Calculated properties

We ran GGA-PBE on W3CrO12 (Pmmm) and found that its atomic volume is 13.6 Å³ per atom.

When AgInBi (Imm2) (-1% uniaxial strain along [010]) is calculated with WC, the atomic volume is 24.3 Å³ per atom.

When unstrained LaAlO3 (Pm-3m) is measured, the volume is 11.11 Å³/atom (diffraction). When cubic LaAlO3 (Pm-3m) (+2% uniaxial strain along [110]) is calculated with PET-OMAD-S (machine-learned potential), the atomic volume is 11.1 Å³ per atom.

When tetragonal ordered PbTe₀.₅Se₀.₅ (P4/mmm) is calculated with rev-vdW-DF2, the atomic volume is 32.1 Å³ per atom.

When monoclinic ordered MoSi₀.₅Ge₁.₅ (Pm) (pressurized to 10 GPa) is calculated with GGA-PBE, the atomic volume is 14.8 Å³ per atom.

In the lab, unstrained FeNi3 (Pm-3m) shows a volume of 11.14 Å³/atom (diffraction). We ran EAM (force field) on L12 FeNi₃ (under biaxial strain of +1.2% in the (001) plane) and found that its atomic volume is 11.2 Å³ per atom.

We ran LDA on cubic PtMoSi (F4̄3m) and found that its atomic volume is 16.6 Å³ per atom.

We ran rSCAN on tetragonal Al₂NiCo (P4/mmm) and found that its atomic volume is 11.5 Å³ per atom.

We ran r²SCAN on rhombohedral SnBaF₆ (R3̄) (under biaxial strain of -0.75% in the (0001) plane) and found that its atomic volume is 14.3 Å³ per atom.

In the lab, BP (F-43m) shows a volume of 11.77 Å³/atom (diffraction). We ran vdW-DF2 on zinc-blende BP and found that its atomic volume is 12.6 Å³ per atom.

When monoclinic ordered Zn₀.₅Cd₀.₅S₀.₅Se₀.₅ (Pm) (under uniaxial strain of -1% in the [010] direction) is calculated with r²SCAN, the atomic volume is 23.9 Å³ per atom.

When rhombohedral InScCdO₄ (R3m) is calculated with SevenNet-0 (machine-learned potential), the atomic volume is 14.2 Å³ per atom.

We ran GGA-PBE on tetragonal Hf₂Ge (I4/mcm) and found that its atomic volume is 19.5 Å³ per atom.

When Cd3SeTe2 (Imm2) (-0.75% biaxial strain in the (010) plane) is calculated with bond-order (force field), the atomic volume is 31.5 Å³ per atom.

When trigonal ordered ReSe₀.₂₅Te₁.₇₅ (P3m1) is calculated with rev-vdW-DF2, the atomic volume is 25.2 Å³ per atom.

When TiNbRuAl (F-43m) (at 2.5 GPa) is calculated with GGA-PBEsol, the atomic volume is 15.2 Å³ per atom.

We ran GGA-PBE on monoclinic ordered YTa₀.₅Nb₀.₅O₄ (C2) (under uniaxial strain of -3% in the [010] direction) and found that its atomic volume is 12.2 Å³ per atom.

When Li3BIn (Pm-3m) is calculated with MACE-MPA-0 (machine-learned potential), the atomic volume is 16.3 Å³ per atom.

We ran PET-OMat-S (machine-learned potential) on monoclinic Ga₂Pd₃Sb₂ (C2/m) and found that its atomic volume is 20.3 Å³ per atom.

We ran SevenNet-l3i5 (machine-learned potential) on NbMo7N8 (P3m1) (-3% uniaxial strain along [0001]) and found that its atomic volume is 10.4 Å³ per atom.

When WMoSe4 (P-6m2) is calculated with rev-vdW-DF2, the atomic volume is 20.6 Å³ per atom.

When rhombohedral Li₉P₂N (R3̄m) is calculated with GGA-PBEsol, the atomic volume is 16.3 Å³ per atom.

When HgBiO2 (R-3m) is calculated with PBE+D3(BJ), the atomic volume is 19.6 Å³ per atom.

We ran MACE-MPA-0 (machine-learned potential) on orthorhombic In₄Sb₃Bi (Pmm2) and found that its atomic volume is 36.9 Å³ per atom.

When wurtzite BeTe (P63mc) (+0.75% biaxial strain in the (0001) plane) is calculated with vdW-DF-cx, the atomic volume is 22.6 Å³ per atom.

When hexagonal ordered Hf₀.₅Zr₀.₅Ni₃ (P6̄m2) (under uniaxial strain of +3% in the [112̄0] direction) is calculated with GGA-PBE, the atomic volume is 13.2 Å³ per atom.

We ran GGA-PBE on monoclinic ordered In₀.₅Sc₀.₂₅Al₀.₂₅N (Cm) (under uniaxial strain of +1% in the [100] direction) and found that its atomic volume is 14.3 Å³ per atom.

We ran r2SCAN+D3(BJ)-ATM on rhombohedral GaAlInYO₆ (R3) (under biaxial strain of +0.5% in the (0001) plane) and found that its atomic volume is 10.6 Å³ per atom.

We ran MACE-MPA-0 (machine-learned potential) on orthorhombic NiCo₃Si₈ (Pmmm) and found that its atomic volume is 13.0 Å³ per atom.

When rhombohedral Al₃TiO₆ (R3) is calculated with GGA-PBE, the atomic volume is 9.3 Å³ per atom.

We ran SevenNet-0 (machine-learned potential) on monoclinic VW₂N₃ (C2/m) (remark: doubtful: it relaxed to a cell whose proportions differ from the given one's by over 8%) and found that its atomic volume is 9.9 Å³ per atom.

When monoclinic ordered Ga₀.₅Al₀.₅As₀.₅P₀.₅ (Cm) (under uniaxial strain of +1.5% in the [100] direction) is calculated with r²SCAN, the atomic volume is 21.8 Å³ per atom.